Task: estimate the r2SCAN meta-GGA result for 2H delafossite YCuO₂ (+1% biaxial strain in the (0001) plane, other dimensions held).
Answer: static dielectric constant 11

Task: estimate the DFT (PBEsol) result for BaGeAs₂O₈ (C2/m).
Answer: static dielectric constant 12

Task: estimate the r2SCAN+D3(BJ)-ATM result for Si₂CN₄ (Aea2) (+0.75% shear strain between [001] and [100]).
Answer: static dielectric constant 6

Q: What does PBEsol+D3(BJ) give for zinc-blende beryllium telluride?
A: The static dielectric constant is 8.

Q: What does r2SCAN meta-GGA give for LaBiO4 (I41/a) (on the lattice of LaSbO4)?
A: The static dielectric constant is 70.

Q: What does DFT (PBEsol) give for β-dialuminium titanium pentaoxide (-1% uniaxial strain along [001])?
A: The static dielectric constant is 14.

Q: What does r2SCAN meta-GGA give for Li₂AgPS₄ (I4̄2m)?
A: The static dielectric constant is 7.

Q: What does SOGGA11 give for BaSiN₂ (I4̄2d) (+2.4% biaxial strain in the (110) plane)?
A: The static dielectric constant is 38.

Q: What does DFT (PBEsol) give for Sn₂Ge₂RuP₄ (P1) (remark: doubtful)?
A: The static dielectric constant is 25.

Task: estimate the r2SCAN meta-GGA result for Cs₂LiInCl₆ (P3̄m1).
Answer: static dielectric constant 8

Task: estimate the DFT (PBEsol) result for zinc monosulfide (P3m1).
Answer: static dielectric constant 9
Experimentally, ZnS (phase not stated) has a static permittivity of 8.32 (298 K, component 11, clamped, at 10 kHz).

Task: estimate the DFT (PBEsol) result for K₂RbBiF₆ (R3) (+3% biaxial strain in the (11-20) plane).
Answer: static dielectric constant 7

Q: What does DFT (PBEsol) give for RbSiH₂ (C2) (-1% biaxial strain in the (100) plane)?
A: The static dielectric constant is 6.

Q: What does DFT (PBEsol) give for lutetium orthoniobate (C2/m)?
A: The static dielectric constant is 39.
As measured, LuNbO4 (C2/c) has a static permittivity of 17.4 (ceramic, microwave frequency (GHz)).

Q: What does DFT-LDA give for delafossite copper aluminum dioxide (R3̄m) (+3% biaxial strain in the (10-10) plane, other dimensions held)?
A: The static dielectric constant is 10.
In experiments on unstrained CuAlO2 (R-3m), the static permittivity is 5.5 (single crystal, along c, polarized infrared reflectance).

Q: What does DFT (PBEsol) give for K₂NaLiSe₂ (P4̄m2)?
A: The static dielectric constant is 10.

Q: What does r2SCAN meta-GGA give for Cs₂SrPb₂Se₄ (C2/m) (-1.5% biaxial strain in the (001) plane)?
A: The static dielectric constant is 11.

Task: estimate the r2SCAN meta-GGA result for Mg₃ZnSTe₃ (R3m).
Answer: static dielectric constant 8

Q: What does r2SCAN meta-GGA give for K₂ZnGeCl₆ (R3)?
A: The static dielectric constant is 6.

Task: estimate the r2SCAN meta-GGA result for Mg₂Zn₂S₃Te (Amm2) (-3.6% uniaxial strain along [010]).
Answer: static dielectric constant 8

Q: What does r2SCAN meta-GGA give for MgZn₂Ga₂O₆ (R3m)?
A: The static dielectric constant is 11.

Task: estimate the r2SCAN+D3(BJ) result for KBaP (F4̄3m).
Answer: static dielectric constant 10

Q: What does r2SCAN+D3(BJ)-ATM give for Li₂AcBSe₂S₂ (Fmm2)?
A: The static dielectric constant is 11.

Task: estimate the DFT (PBEsol) result for Mg₂SiGeO₆ (C2/m).
Answer: static dielectric constant 17